We ran DFT (r2SCAN) on α-SnCsI3 (-0.8% uniaxial deformation along [001]) and found that its E_strained − E_unstrained is 0.405 meV/atom and its uniaxial stress (+ tensile, − compressive) is -0.340 GPa.

We ran HSE06@PBE on Zn2SSe (P6_3mc, hexagonal) (+3% (0001) biaxial strain) and found that its calculated band gap is 2.28 eV.

When Ni2GeSi (P2_1/m, monoclinic) is calculated with DFT (PBE) (remark: doubtful: it includes the strain energy of another functional's geometry), the ΔE_f is -0.39 eV per atom.

When Er2CH2 (I-4m2) is calculated with PET-OMat-S (machine-learned potential), the lowest zone-centre optic mode frequency (negative when imaginary) is 101.6 cm⁻¹.

We ran DFT (PBEsol) on Sn5C3 (P-43m, cubic) and found that its lowest zone-centre optic mode frequency (negative when imaginary) is 69.97 cm⁻¹.

We ran DFT (PBEsol) on wurtzite-derived ZnSiN2 (-1% uniaxial deformation along [001]) and found that its harmonic average of the effective mass of holes over crystal directions is 1.137 m_0, its E_strained − E_unstrained is 1.378 meV/atom and its uniaxial stress (+ tensile, − compressive) is -3.905 GPa.

We ran GFN1-xTB (tight binding) on SiGe (Pmm2) (+2.4% biaxial strain in the (001) plane) and found that its average volume per atom is 23.7 Å³/atom.

We ran DFT (r2SCAN) on Al5PAs2Sb2 (Cm) and found that its effective mass of electrons is 0.36 m_0.

We ran DFT (PBEsol) on InAlAsSb (Pm) and found that its average volume per atom is 28.6 Å³/atom.

We ran SevenNet-0 (machine-learned potential) on Al4CuMn (I422, tetragonal) and found that its lowest zone-centre optic mode frequency (negative when imaginary) is 82.00 cm⁻¹.

We ran DFT (PBEsol) on Ca2PF (P-3m1, trigonal) and found that its ΔE_f is -1.87 eV per atom.

When Mo3TiSe3Te5 (P3m1, trigonal) (+1.5% (0001) biaxial strain) is calculated with rev-vdW-DF2, the strain along the (0001) plane normal is -0.839 %.

When Sr2MgTeO6 (P4/mmm, tetragonal) (at 4 gigapascals) is calculated with SevenNet-0 (machine-learned potential), the average volume per atom is 12.8 Å³/atom.

When HfTaC2 (C2/m, monoclinic) is calculated with PET-MAD-S 1.6 (machine-learned potential), the average volume per atom is 11.7 Å³/atom.

When MgCdZn2Si2O8 (C2) is calculated with DFT (PBEsol), the average volume per atom is 12.0 Å³/atom.

When GaAuSeTe (R3m, rhombohedral) is calculated with r2SCAN+D3(BJ), the calculated band gap is 0.00 eV.

We ran rev-vdW-DF2 on a sheet of Ge2SeTe and found that its harmonic average of the effective mass of holes over crystal directions is 0.127 m_0.

When AlFeBi2O6 (C2/m, monoclinic) is calculated with MACE-MPA-0 (machine-learned potential), the VRH shear modulus G is 68.91 GPa, the isotropic Young's modulus in the Voigt–Reuss–Hill (VRH) scheme is 171.0 GPa, the Hill-averaged Poisson ratio is 0.241, the longitudinal wave velocity of the polycrystalline aggregate is 4.974 km/s, the v_t (polycrystal) is 2.907 km/s and the θ_D from the mean sound velocity is 417.4 K.

When HfSiTe (P4/nmm) is calculated with optB88-vdW, the lowest zone-centre optic mode frequency (negative when imaginary) is 62.66 cm⁻¹.

We ran DFT (r2SCAN) on TiHf4C5 (Immm, orthorhombic) (-0.8% (100) biaxial strain) and found that its average volume per atom is 11.9 Å³/atom.

When AlIn2Sb3 (I-4m2, tetragonal) (+1% (001) biaxial strain) is calculated with rev-vdW-DF2 (remark: without LO-TO splitting), the top zone-centre optical mode is 290 cm⁻¹.

We ran DFT (PBE) on InPS4 (I-4, tetragonal) and found that its calculated min. direct gap is 2.440 eV. Experiment gives InPS4 (I-4) a band gap of 3.44 eV.

When TiS (P-6m2) (-1% uniaxial strain along [0001]) is calculated with DFT (PBEsol), the lattice constant a is 3.231 Å, the c lattice constant is 3.154 Å, the crystallographic density D_x is 4.654 g/cm³, the average nearest-neighbor distance ⟨d_NN⟩ is 2.443 Å, the distance from sulfur to the closest atom in its first coordination shell is 2.443 Å and the first-shell S bond distance (max.) is 2.443 Å. When unstrained TiS (P-6m2) is measured, a = 3.287, c = 3.21 Å (powder). When unstrained TiS (rhombohedral, high temperature form) is measured, the density is 4.5 g/cm³.

We ran DFT (PBEsol) on HfTi2CN2 (C2/c, monoclinic) and found that its density of electronic states g(E) within roughly 0.4 eV on either side of the Fermi level is 0.326 states/eV per atom and its ΔE vs. Imm2 order is -7.762 meV/atom.

We ran DFT (r2SCAN) on Sn8AuAg (C222, orthorhombic) and found that its ΔE_f is 0.09 eV per atom.

We ran DFT (LDA) on Al3AuLa (I4mm, tetragonal) (at 1.5 gigapascals) and found that its calculated band gap is 0.00 eV. As measured, Al3AuLa (I4mm) at ambient pressure has a band gap of 0 eV (a metal, no gap).

We ran DFT (PBE) on WSnO5 (Pmm2, orthorhombic) and found that its effective mass of electrons is 0.49 m_0.

When Ni2Pt (P2/m, monoclinic) (+1.5% (001) biaxial strain) is calculated with EAM (force field), the E_strained − E_unstrained is 5.225 meV/atom and the direction-averaged in-plane stress σ_ip (positive for tension) is 4.538 GPa.

We ran PBE+U on MnScBO4 (Pmc2_1, orthorhombic) and found that its lattice constant a is 3.321 Å, its lattice constant b is 9.677 Å and its c lattice constant is 9.710 Å.

When AuAgHg2 (Pmm2) (-1.5% biaxial strain in the (001) plane) is calculated with DFT (PBEsol), the first-shell Ag bond distance (max.) is 3.086 Å and the strain along the (001) plane normal is 2.371 %.

We ran PET-OMat-S (machine-learned potential) on V2Ti4ZrN7 (R3m, rhombohedral) (+2% biaxial strain in (0001), no Poisson relaxation) and found that its E_strained − E_unstrained is 13.83 meV/atom and its direction-averaged in-plane stress σ_ip (positive for tension) is 10.65 GPa.

When MoWFe2O8 (P2, monoclinic) is calculated with PET-OMat-S (machine-learned potential), the bulk modulus is 130 GPa.